When a (100) slab of ordered Hf0.5Zr0.5O2 (Pmmn) (7.2 Å film) is calculated with HSE06@PBE, the computed smallest direct gap is 5.529 eV.
As measured, CdS (F-43m) has a band gap of 2.4 eV (sphalerite). When zinc-blende cadmium sulfide is calculated with HSE06@PBE, the computed smallest direct gap is 2.037 eV.
Experiment gives MgZn2O3 (alloy, P63mc) a band gap of 3.99 eV (film, optical transmission). We ran GGA-PBE on a (100) slab of MgZn2O3 (C2) (4.8 Å film) and found that its computed smallest direct gap is 2.046 eV.
Measurements on bulk MoSe2 (2H, P63/mmc) find a smallest direct gap of 1.69 eV (single crystal, 77 K, A exciton series limit, E perpendicular to c, exciton absorption series). When a 2D slab of 3R-molybdenum diselenide (4 layers) is calculated with rVV10, the computed smallest direct gap is 1.342 eV.
When SnGeBi4Se8 (Cm) is calculated with PBE+D3(BJ) (remark: doubtful: the gap is so narrow that the bands may be crossed or inverted), the computed smallest direct gap is 0.180 eV.
We ran HSE06@PBE on a sheet of 3R-MoS2 (R3m) (2 layers) and found that its computed smallest direct gap is 2.219 eV.
When a (010) slab of InAlPAs (Pm) (14.3 Å film) is calculated with PBE0@PBE, the computed smallest direct gap is 2.607 eV.
We ran LDA on a 2D slab of BiSbSeTe2 (R3m) (1 layer) and found that its computed smallest direct gap is 1.025 eV.